Simulation summary

TiBH (R-3m); r2SCAN; mass per unit volume 4.23 g/cc; ΔE vs. competing phases 13 meV/atom; cohesive energy 5.22 eV per atom; DOS at E_F 0.17 per eV per atom
K2CN2 (C2/m); HSE06; computed lowest direct bandgap 4.74 eV
CuSH (P-3m1); HSE06+D3; volume 14 Å³ per atom
Ga3AuMg2 (Cmcm); r2SCAN; heat of formation -0.2 eV per atom
Al3Li (P63/mmc); PBEsol; heat of formation -0.1 eV per atom
CsLaS2O8 (P21/c); r2SCAN (remark: without LO-TO splitting); highest optical phonon frequency at Γ 1201 cm⁻¹
AsTeI (P21/m); r2SCAN with spin-orbit coupling; r2SCAN spin splitting at the valence band maximum 0.000 meV; Rashba parameter at the VBM (r2SCAN) 0.00 eV Å; CB-edge spin splitting Δ_c from r2SCAN 0.000 meV; Rashba coupling strength α_R at the bottom of the conduction band in r2SCAN 0.00 eV Å; valley splitting Δ_v of the valence band edge at the r²SCAN level 0.000 meV
Al3Zn2Sb3Se2 (C2); r2SCAN; electron effective mass 0.13 m₀
ThS (P63/mmc); PBEsol; volume 23 Å³ per atom; vs expt.: ThS (Fm-3m): volume = 22.80 Å³/atom (diffraction)
PoTe2O6 (P21/c); G0W0@r2SCAN (with r2SCAN's spin-orbit coupling added); computed smallest direct gap from G0W0 with spin-orbit coupling 2.64 eV; computed energy difference between the lowest direct and fundamental quasiparticle gaps (G₀W₀ including spin–orbit coupling) 0.02 eV
Li4BH4Cl3 (P-4); a learned potential, harmonic, on a structure that the potential relaxed and DFT didn't; lowest zone-center optical phonon frequency (MLIP, imaginary shown as negative) -202 cm⁻¹; maximum phonon frequency at Γ from a machine-learned interatomic potential (no NAC) 2492 cm⁻¹; MLIP-predicted frequency of the softest cell-doubling mode (negative for an unstable mode) -198 cm⁻¹; MLIP minimum phonon frequency ω_min (negative if imaginary, otherwise 0) -202 cm⁻¹; phonon ω_max (MLIP) 2498 cm⁻¹
Rh2Te3 (R-3); PBEsol, fully quasi-harmonic; direction-averaged CLTE (PBEsol, full QHA, T = 300 K) 6.7 ×10⁻⁶ K⁻¹
Na3PO2S2 (Cmc21), gap: G0W0; the Bethe-Salpeter equation (on r2SCAN's bands); BSE-calculated electron–hole binding energy of the lowest-lying spin-singlet exciton 1.335 eV; energy of the first bright exciton relative to the lowest singlet exciton 63 meV; energy of the first non-dark singlet exciton relative to the lowest singlet 63 meV; total oscillator strength f_tot of the first bright exciton 0.22 per nm³; oscillator strength f of the lowest-energy bright exciton, maximized over light polarization 0.7 per nm³; energy of the lowest singlet exciton relative to the lowest triplet 525.3 meV
Cu3TaTe2S2 (Cmm2); r2SCAN; computed electronic band gap 1.4 eV
cotunnite (PbCl2) (Pnma); r2SCAN+rVV10; heat of formation -1.4 eV per atom; vs expt.: formation enthalpy = -359.4 kJ/mol, or -1.242 eV/atom (298 K)
Cd5Mg4Ca2 (Ibam); r2SCAN; computed electronic band gap 0.0 eV